First-principles data

| crystal | symmetry | system | theory | result | experiment |
|---|---|---|---|---|---|
| In$_{2}$GaP$_{2}$Sb | P3m1, trigonal | - | PET-MAD-S 1.6 (machine-learned potential) | G$_{Hill}$ 26.90 GPa; Young's modulus (Voigt–Reuss–Hill average) 69.73 GPa; second-order elastic constant C$_{11}$ 91.31 GPa; second-order elastic constant C$_{12}$ 36.55 GPa; second-order elastic constant C$_{13}$ 35.20 GPa; second-order elastic constant C$_{33}$ 119.5 GPa | - |
| BaCuGaH$_{6}$ | F$\bar{4}$3m, cubic | - | PET-OMat-S (machine-learned potential) | G$_{Hill}$ 21.04 GPa; Young's modulus (Voigt–Reuss–Hill average) 55.89 GPa; second-order elastic constant C$_{11}$ 64.91 GPa; second-order elastic constant C$_{12}$ 48.72 GPa; second-order elastic constant C$_{44}$ 39.03 GPa | - |
| Zn$_{2}$SSe | P$\bar{4}$m2, tetragonal | - | Stillinger-Weber (force field) | G$_{Hill}$ 29.44 GPa; Young's modulus (Voigt–Reuss–Hill average) 78.49 GPa; second-order elastic constant C$_{11}$ 120.8 GPa; second-order elastic constant C$_{12}$ 52.38 GPa; second-order elastic constant C$_{13}$ 62.21 GPa; second-order elastic constant C$_{33}$ 110.6 GPa | - |
| wurtzite aluminum phosphide | - | - | DFT-LDA | G$_{Hill}$ 45.49 GPa; Young's modulus (Voigt–Reuss–Hill average) 116.8 GPa; second-order elastic constant C$_{11}$ 157.6 GPa; second-order elastic constant C$_{12}$ 63.70 GPa; second-order elastic constant C$_{13}$ 47.82 GPa | - |
| magnesium sulfide (MgS) | Fm$\bar{3}$m, cubic | on the lattice of MgSe | PBE+SOC | G$_{Hill}$ 29.07 GPa; Young's modulus (Voigt–Reuss–Hill average) 68.90 GPa; second-order elastic constant C$_{11}$ 56.16 GPa; second-order elastic constant C$_{12}$ 26.67 GPa; second-order elastic constant C$_{44}$ 45.66 GPa | - |
| InAl$_{2}$GaP$_{3}$Sb | P1, triclinic | - | SevenNet-l3i5 (machine-learned potential) | G$_{Hill}$ 33.57 GPa; Young's modulus (Voigt–Reuss–Hill average) 85.21 GPa; Poisson's ratio ν$_{H}$ in the Hill approximation 0.269; Vickers hardness predicted by an empirical model 5.069 GPa; polycrystalline longitudinal sound velocity 5.248 km/s; isotropic aggregate V$_{S}$ 2.950 km/s | - |
| TaWO$_{4}$ | Cmmm, orthorhombic | - | PET-MAD-S 1.6 (machine-learned potential) | G$_{Hill}$ 123.4 GPa; Young's modulus (Voigt–Reuss–Hill average) 322.4 GPa | - |
| KSrFe$_{4}$As$_{4}$ | C2/m, monoclinic | - | SevenNet-0 (machine-learned potential) | G$_{Hill}$ 25.92 GPa; Young's modulus (Voigt–Reuss–Hill average) 67.26 GPa; Poisson's ratio ν$_{H}$ in the Hill approximation 0.298; polycrystalline longitudinal sound velocity 3.994 km/s; isotropic aggregate V$_{S}$ 2.143 km/s; elastic Debye temperature θ$_{D}$ 266.4 K | - |
| In$_{4}$NP$_{2}$As | R3m, rhombohedral | - | DFT (PBE) | G$_{Hill}$ 26.89 GPa; Young's modulus (Voigt–Reuss–Hill average) 70.36 GPa; second-order elastic constant C$_{11}$ 97.73 GPa; second-order elastic constant C$_{12}$ 43.04 GPa; second-order elastic constant C$_{13}$ 37.17 GPa; second-order elastic constant C$_{33}$ 122.2 GPa | - |
| BN | P-6m2 | - | GFN1-xTB (tight binding) | G$_{Hill}$ 78.61 GPa; Young's modulus (Voigt–Reuss–Hill average) 195.0 GPa; second-order elastic constant C$_{11}$ 837.3 GPa; second-order elastic constant C$_{12}$ 238.8 GPa; second-order elastic constant C$_{13}$ 0.90 GPa | BN (phase not stated): Young's modulus = 83 GPa (ceramic, hot-pressed, 5% porosity); BN (zincblende, F-43m): shear modulus = 399 GPa (single crystal, Brillouin scattering) |
| SrTi$_{2}$B$_{2}$O$_{7}$ | R32, rhombohedral | - | MACE-MPA-0+D3(BJ) (machine-learned potential) | G$_{Hill}$ 13.06 GPa; Young's modulus (Voigt–Reuss–Hill average) 37.04 GPa; second-order elastic constant C$_{11}$ 92.80 GPa; second-order elastic constant C$_{12}$ 63.95 GPa; second-order elastic constant C$_{13}$ 60.20 GPa; second-order elastic constant C$_{33}$ 126.2 GPa | - |
| SnTi$_{2}$O$_{6}$ | C222, orthorhombic | - | rigid-ion Morse (force field) | G$_{Hill}$ 12.92 GPa; Young's modulus (Voigt–Reuss–Hill average) 36.86 GPa | - |
| gold (Au) | - | - | EAM (force field) | G$_{Hill}$ 30.07 GPa; Young's modulus (Voigt–Reuss–Hill average) 84.44 GPa; second-order elastic constant C$_{11}$ 168.8 GPa; second-order elastic constant C$_{12}$ 135.3 GPa; second-order elastic constant C$_{44}$ 44.50 GPa | shear modulus = 28 GPa (fcc, polycrystal), Young's modulus = 77 GPa (298 K, commercially pure), C11 = 192.3 GPa (fcc, 298 K), C12 = 157 GPa (fcc, single crystal, 298 K), C44 = 42 GPa (fcc) |
| WMoRu$_{6}$ | P$\bar{6}$m2, hexagonal | - | PET-OMAD-S (machine-learned potential) | G$_{Hill}$ 140.3 GPa; Young's modulus (Voigt–Reuss–Hill average) 364.7 GPa; second-order elastic constant C$_{11}$ 490.1 GPa; second-order elastic constant C$_{12}$ 222.1 GPa; second-order elastic constant C$_{13}$ 185.5 GPa; second-order elastic constant C$_{33}$ 571.1 GPa | - |
| YScAlN$_{3}$ | P3m1, trigonal | on the lattice of YScGaN3 | DFT (PBEsol) | G$_{Hill}$ 104.6 GPa; Young's modulus (Voigt–Reuss–Hill average) 262.6 GPa; second-order elastic constant C$_{11}$ 330.6 GPa; second-order elastic constant C$_{12}$ 113.5 GPa; second-order elastic constant C$_{13}$ 82.45 GPa | - |
| Sn | Pm-3m | - | PET-OMAD-S (machine-learned potential) | G$_{Hill}$ 15.55 GPa; Young's modulus (Voigt–Reuss–Hill average) 42.24 GPa; second-order elastic constant C$_{11}$ 120.5 GPa; second-order elastic constant C$_{12}$ 14.09 GPa; second-order elastic constant C$_{44}$ 4.51 GPa; Poisson's ratio ν$_{H}$ in the Hill approximation 0.358 | Sn (body-centred tetragonal, I41/amd): Young's modulus = 55 GPa; Sn (tetragonal, I41/amd): Poisson's ratio = 0.33 (298 K); Sn (β, I41/amd): shear modulus = 18.4 GPa (293 K) |